Calculated properties

HSE06 gives monoclinic Lu₂Ti₂O₇ (C2/m, #12) a theoretical widest gap near the Fermi level of 5.615 eV and a theoretical gap between filled and empty levels of 5.615 eV. HSE06 gives rhombohedral RbNaHg₂Br₆ (R-3, #148) a theoretical widest gap near the Fermi level of 3.322 eV and a theoretical gap between filled and empty levels of 3.322 eV. PBE0 gives neutral V_{N} (2-fold site) in tetragonal Cs₂N₃Br (P4/mbm, #127) (24-atom host supercell) a theoretical widest gap near the Fermi level of 3.679 eV, a theoretical gap between filled and empty levels of 2.287 eV, a net spin moment of the cell of 1 μB and a largest spin moment on one atom of 0.188 μB. HSE06 predicts that P_{O} (site 1 of 3) in monoclinic NaH₃N₂C₂O₃ (P2₁/m, #11) (1-in-12 replacement) has a theoretical widest gap near the Fermi level of 1.755 eV, a theoretical gap between filled and empty levels of 1.755 eV, a net spin moment of the cell of 1 μB and a largest spin moment on one atom of 0.251 μB. As measured, undoped RbCu2VS4 (Ama2) has a band gap of 1.45 eV (optical measurement). HSE06 predicts that Te substituting for S (next to 2 Cu and 1 V) in RbCu2VS4 (Ama2) (1 in 16) has a theoretical widest gap near the Fermi level of 2.061 eV and a theoretical gap between filled and empty levels of 2.061 eV. PBEsol predicts that Sb_{P} (site 1 of 8) in rhombohedral In₃Al₅P₈ (R3m, #160) (1-in-24 replacement) has a theoretical widest gap near the Fermi level of 0.673 eV and a theoretical gap between filled and empty levels of 0.673 eV. r²SCAN gives Ge substituting for Bi in Cs2Sr2AsBi (P4mm) (1 in 4) a theoretical widest gap near the Fermi level of 0.791 eV and a theoretical gap between filled and empty levels of 0.000 eV. HSE06 predicts that Cl_{O} (site 2 of 2) in monoclinic NaZnSO₄F (C2/c, #15) (1-in-16 replacement) has a theoretical widest gap near the Fermi level of 2.143 eV, a theoretical gap between filled and empty levels of 2.143 eV, a net spin moment of the cell of 1 μB and a largest spin moment on one atom of 0.180 μB.